Computed values

According to rev-vdW-DF2, a (010) slab of monoclinic Al3Ni in C2/m, no. 12 (8.3 Å thick layer) has a vacuum work function of 4.5 eV.
According to PBE, a (010)-oriented film of HfNi (film thickness ~15 Å) has a mean density of states in a window of roughly ±0.2 eV centred on E_F of 0.735 states/eV per atom.
At the r2SCAN level, the (001) surface of rutile TiO2 in P42/mnm (5.8 Å film) shows a calculated energy gap of 3.2 eV. In the lab, bulk TiO2 (rutile, P42/mnm) shows a band gap of 3.0 eV.
At the LDA level, a (11-20) slab of hexagonal CuRh in P-6m2, no. 187 (5.3 Å thick layer) (remark: doubtful) shows a degree of spin polarisation around E_F of -11.01 % and a largest single-site spin moment (m_max) of 0.572 μB.
At the PBEsol level, Al_Si (next to 4 Ni) in rhombohedral CoNiSi4 in R-3m, no. 166 (12.5% Al doping) shows a mean density of states in a window of roughly ±0.4 eV centred on E_F of 0.270 states/eV per atom.
According to PBE+D3(BJ), a (11-20) slab of rhombohedral AlGaSb2 in R3m, no. 160 (4.4 Å thick layer) has an electron affinity of 3.8 eV.
According to PBEsol, V_Zn^{×} in orthorhombic MgO4SiZn in I2_12_12_1, no. 24 (28-atom simulation cell) has a total spin moment per cell of 2 μB and a largest single-site spin moment (m_max) of 0.244 μB.
According to PBEsol, Al substituting for Hf (4-fold site) in Hf3N4 in I41/amd (1 in 12) has a calculated max. energy gap near E_F of 0.953 eV and a calculated energy gap between occupied and unoccupied states of 0.000 eV. In experiments on undoped Hf3N4 (cubic (c-Hf3N4), I-43d), the band gap is 1.8 eV.
According to PBEsol, Pd has a volume per atom of 15 Å^3/atom. Experimentally, Pd (Fm-3m) has a volume of 14.75 Å³/atom (diffraction).
According to PBE, a (010) slab of orthorhombic GeO4Sn in Cmmm, no. 65 (13.1 Å thick layer) has a VBM depth below vacuum of 7.6 eV.
According to r2SCAN, a (010) slab of monoclinic Al5CoNi in Cm, no. 8 (7.0 Å thick layer) has a mean density of states in a window of roughly ±0.2 eV centred on E_F of 0.533 states/eV per atom.
At the LDA level, V_In^{×} in antiperovskite CInY3 (pure-element reservoirs, 35-atom supercell) (remark: doubtful: it includes the strain energy of another functional's geometry) shows a formation energy E_f of 3.9 eV.
According to r2SCAN, a (100) film of AgIn (about 7 Å thick (on the ordered crystal's own axes)) has a mean density of states in a window of roughly ±0.2 eV centred on E_F of 0.395 states/eV per atom.
At the PW91 level, hexagonal Fe2SeTe in P-6m2, no. 187 shows a mean density of states in a window of roughly ±0.2 eV centred on E_F of 0.992 states/eV per atom, a degree of spin polarisation around E_F of -39.22 % and a largest single-site spin moment (m_max) of 2.141 μB.
At the LDA level, ScCdInO4 in R3m (remark: doubtful: it includes the strain energy of another functional's geometry) shows a formation energy of -2.3 eV/atom.
At the PBE level, N_C (next to 3 Si and 1 V) in trigonal C6Si3Ta2V in P3m1, no. 156 (16.7% N doping) shows an a-axis length of 3.166 Å, a c-axis lattice parameter of 16.29 Å, an average distance from the dopant site to its 4 nearest neighbors of 1.939 Å and a per-atom volume change ΔV/V_0 of -1.310 %.
At the PBEsol+SOC level, the (10-10) surface of Re2C in P63/mmc (9.9 Å film) shows a vacuum work function of 5.1 eV.
At the PBE level, a (11-20) slab of rhombohedral As4In5P in R3m, no. 160 (6.4 Å thick layer) shows an electron affinity of 4.4 eV.
According to PBEsol, a (110) slab of orthorhombic CoMnNiPt in Pmm2, no. 25 (4.3 Å thick layer) has a surface energy per unit area of 2.1 J m-2.
At the HSE06+D3(BJ) level, a 2D sheet of rhombohedral CdI2 in R3m, no. 160 (2-layer) shows a calculated energy gap of 3.3 eV. In experiments on bulk CdI2 (phase not stated), the band gap is 3.1 eV (bulk).
According to LDA, a (100) slab of orthorhombic BrMnP in Pca2_1, no. 29 (11.7 Å thick layer) (remark: not the ground state) has a magnetization M of 0.8 μB/atom.
At the PBEsol level, a (10-10) slab of rhombohedral CHf2O in R-3m, no. 166 (3.7 Å thick layer) shows a mean density of states in a window of roughly ±0.2 eV centred on E_F of 0.644 states/eV per atom.
At the LDA level, a (010) slab of orthorhombic MoW3 in Cmmm, no. 65 (6.7 Å thick layer) shows a surface energy per unit area of 3.6 J m-2.
According to rev-vdW-DF2, Ge_As in cubic AsNb3 in Pm-3n, no. 223 (25% Ge doping) has a mean density of states in a window of roughly ±0.4 eV centred on E_F of 0.851 states/eV per atom.